First-principles data

Task: estimate the AM05 result for B19 AuTi martensite (biaxial ε∥ = +1%, (001) plane).
Answer: electronic DOS in a window of about ±0.2 eV centered on the Fermi energy 1.131 states/eV per atom, average band velocity magnitude at EF 2.827 10⁵ m/s, degree of spin polarisation around EF 10.88 %, maximum atom-resolved spin moment 0.401 Bohr magnetons, E_strained − E_unstrained 2.719 meV atom⁻¹ and average in-plane stress (tensile positive) 2.390 GPa
When unstrained AuTi (orthorhombic Pmma) is measured, the ordered moment is 0.15 μB (for Ti, neutron diffraction).

Q: What does PBEsol give for Ta8Al in I4/mmm (+1% biaxial strain in the (001) plane, other dimensions held)?
A: The electronic DOS in a window of about ±0.2 eV centered on the Fermi energy is 1.070 states/eV per atom, the E_strained − E_unstrained is 4.568 meV atom⁻¹ and the average in-plane stress (tensile positive) is 3.957 GPa.

Q: What does MS0 give for HfRu₂Si₂ in I4/mmm (lattice fixed to that of HfNi₂Si₂)?
A: The electronic DOS in a window of about ±0.2 eV centered on the Fermi energy is 0.569 states/eV per atom.

Q: What does r²SCAN give for Hf2AlSi2 in Immm (-0.8% biaxial strain in the (010) plane)?
A: The electronic DOS in a window of about ±0.2 eV centered on the Fermi energy is 0.380 states/eV per atom, the E_strained − E_unstrained is 1.851 meV atom⁻¹ and the average in-plane stress (tensile positive) is -2.225 GPa.

Task: estimate the PBEsol result for MgSi₂SrZn in I4̄m2.
Answer: electronic DOS in a window of about ±0.2 eV centered on the Fermi energy 0.277 states/eV per atom, Hill-averaged shear modulus GH 40.88 GPa, Young's modulus (Voigt–Reuss–Hill average) 100.5 GPa, C11 110.9 GPa, C12 32.82 GPa and C13 38.48 GPa

Q: What does HSE06 give for AgBa₂Sr in P4mm?
A: The electronic DOS in a window of about ±0.2 eV centered on the Fermi energy is 0.968 states/eV per atom, the average band velocity magnitude at EF is 2.769 10⁵ m/s, the Hill-averaged shear modulus GH is 8.13 GPa, the Young's modulus (Voigt–Reuss–Hill average) is 20.20 GPa, the C11 is 29.25 GPa and the C12 is 3.01 GPa.

Q: What does r²SCAN give for Cu₃Ta in P4/mmm?
A: The electronic DOS in a window of about ±0.2 eV centered on the Fermi energy is 0.595 states/eV per atom, the average band velocity magnitude at EF is 5.136 10⁵ m/s, the ħω_p (directional average) is 6.232 eV, the unscreened plasma energy in the basal plane is 6.828 eV, the Drude plasma frequency for light polarized along c is 4.823 eV and the direction-averaged resistivity scaling figure of merit (ρ0λ) is 7.728 10⁻¹⁶ Ω m².

Task: estimate the HSE06 result for Rh2Al3 in P-3m1 (on the lattice of Pt2Al3).
Answer: electronic DOS in a window of about ±0.2 eV centered on the Fermi energy 0.493 states/eV per atom

Task: estimate the v2-sregTM result for Au₂CdLa in Fm3̄m.
Answer: electronic DOS in a window of about ±0.2 eV centered on the Fermi energy 0.789 states/eV per atom and average band velocity magnitude at EF 5.429 10⁵ m/s

Q: What does optB88-vdW give for In₂Te in Cmcm (biaxial ε∥ = +1%, (100) plane)?
A: The electronic DOS in a window of about ±0.2 eV centered on the Fermi energy is 0.410 states/eV per atom.

Q: What does r2SCAN+rVV10 give for As₂NbNiSr in I4̄m2?
A: The electronic DOS in a window of about ±0.2 eV centered on the Fermi energy is 0.737 states/eV per atom.

Task: estimate the LDA result for HfNi2Si2 in I4/mmm (at 5 GPa).
Answer: electronic DOS in a window of about ±0.2 eV centered on the Fermi energy 0.507 states/eV per atom

Q: What does HSE06 give for AgCaCuY in F4̄3m?
A: The electronic DOS in a window of about ±0.2 eV centered on the Fermi energy is 0.676 states/eV per atom, the average band velocity magnitude at EF is 6.153 10⁵ m/s, the Hill-averaged shear modulus GH is 24.09 GPa, the Young's modulus (Voigt–Reuss–Hill average) is 62.52 GPa, the C11 is 81.50 GPa and the C12 is 36.43 GPa.

Task: estimate the HSE06 result for rutile-type iridium dioxide (ε_[110] = +1%, uniaxial).
Answer: electronic DOS in a window of about ±0.2 eV centered on the Fermi energy 0.388 states/eV per atom

Q: What does PBEsol+SOC give for VMoSe3Te in P3m1 (on the lattice of TaMoSe3Te)?
A: The electronic DOS in a window of about ±0.2 eV centered on the Fermi energy is 0.322 states/eV per atom, the maximum atom-resolved spin moment is 0.893 Bohr magnetons and the largest single-atom μ_orb (magnitude) is 0.009 Bohr magnetons.

Task: estimate the PBEsol+SOC result for HfRu4Zn2Ge in P4/mmm.
Answer: electronic DOS in a window of about ±0.2 eV centered on the Fermi energy 0.988 states/eV per atom

Task: estimate the r2SCAN+D3(BJ)+SOC result for Cs₂F₆RbW in Fm3̄m.
Answer: electronic DOS in a window of about ±0.2 eV centered on the Fermi energy 1.077 states/eV per atom

Q: What does r²SCAN give for Ni5Al3 in Cmmm (+2% biaxial strain in the (010) plane)?
A: The electronic DOS in a window of about ±0.2 eV centered on the Fermi energy is 0.454 states/eV per atom, the E_strained − E_unstrained is 6.777 meV atom⁻¹ and the average in-plane stress (tensile positive) is 4.479 GPa.

Q: What does LDA give for MoTa₂W₂ in I4mm?
A: The electronic DOS in a window of about ±0.2 eV centered on the Fermi energy is 0.489 states/eV per atom.

Q: What does AM05 give for CsCl-type cobalt monosilicide?
A: The electronic DOS in a window of about ±0.2 eV centered on the Fermi energy is 0.937 states/eV per atom, the average band velocity magnitude at EF is 2.594 10⁵ m/s, the degree of spin polarisation around EF is -46.97 % and the maximum atom-resolved spin moment is 0.390 Bohr magnetons.

Q: What does r²SCAN give for CdWN2 in P63mc?
A: The electronic DOS in a window of about ±0.2 eV centered on the Fermi energy is 0.149 states/eV per atom.

Q: What does r2SCAN+SOC give for CsF₂ in I4/mmm?
A: The electronic DOS in a window of about ±0.2 eV centered on the Fermi energy is 0.572 states/eV per atom and the average band velocity magnitude at EF is 4.079 10⁵ m/s.

Q: What does HSE06 give for CsCl-type AlY?
A: The electronic DOS in a window of about ±0.2 eV centered on the Fermi energy is 0.292 states/eV per atom and the average band velocity magnitude at EF is 6.754 10⁵ m/s.

Task: estimate the LDA result for Mo₂W in P1̄ (+3% equibiaxial strain in (010), other strain components zero).
Answer: electronic DOS in a window of about ±0.2 eV centered on the Fermi energy 0.615 states/eV per atom

Task: estimate the SCAN+rVV10 result for TiTaWCu in F-43m.
Answer: electronic DOS in a window of about ±0.2 eV centered on the Fermi energy 0.829 states/eV per atom and average band velocity magnitude at EF 3.500 10⁵ m/s

Q: What does SCAN give for InTe (indium monotelluride) in Fm3̄m (strained +1.5% in shear between [001] and [110])?
A: The electronic DOS in a window of about ±0.2 eV centered on the Fermi energy is 0.467 states/eV per atom and the average band velocity magnitude at EF is 9.923 10⁵ m/s.

Task: estimate the rev-vdW-DF2 result for MgPd₂Zn₃ in P6/mmm.
Answer: electronic DOS in a window of about ±0.2 eV centered on the Fermi energy 0.321 states/eV per atom

Q: What does r²SCAN give for CuFePd₂ in P4/mmm (ε_[001] = -1.5%, uniaxial)?
A: The electronic DOS in a window of about ±0.2 eV centered on the Fermi energy is 0.593 states/eV per atom, the average band velocity magnitude at EF is 4.814 10⁵ m/s, the degree of spin polarisation around EF is -59.50 % and the maximum atom-resolved spin moment is 3.377 Bohr magnetons.

Task: estimate the SG4 result for AuZn in P2₁3 (remark: doubtful: the k-mesh, or the interpolation on it, may be too coarse).
Answer: electronic DOS in a window of about ±0.2 eV centered on the Fermi energy 0.235 states/eV per atom

Task: estimate the PBEsol result for MgSc3O in Pm-3m (+1.5% shear strain between [110] and [001]).
Answer: electronic DOS in a window of about ±0.2 eV centered on the Fermi energy 0.559 states/eV per atom, E_strained − E_unstrained 0.945 meV atom⁻¹ and σ_shear 1.146 GPa

Task: estimate the PBEsol result for Ti2PdAgAl2 in P-6m2.
Answer: electronic DOS in a window of about ±0.2 eV centered on the Fermi energy 0.822 states/eV per atom, Hill-averaged shear modulus GH 54.33 GPa, Young's modulus (Voigt–Reuss–Hill average) 143.9 GPa, C11 251.7 GPa, C12 103.4 GPa and C13 85.19 GPa

Task: estimate the HSE06 result for Al₄IrSi₂Sr in P4/mmm.
Answer: electronic DOS in a window of about ±0.2 eV centered on the Fermi energy 0.183 states/eV per atom, Hill-averaged shear modulus GH 59.23 GPa, Young's modulus (Voigt–Reuss–Hill average) 148.4 GPa, C11 170.1 GPa, C12 67.12 GPa and C13 61.83 GPa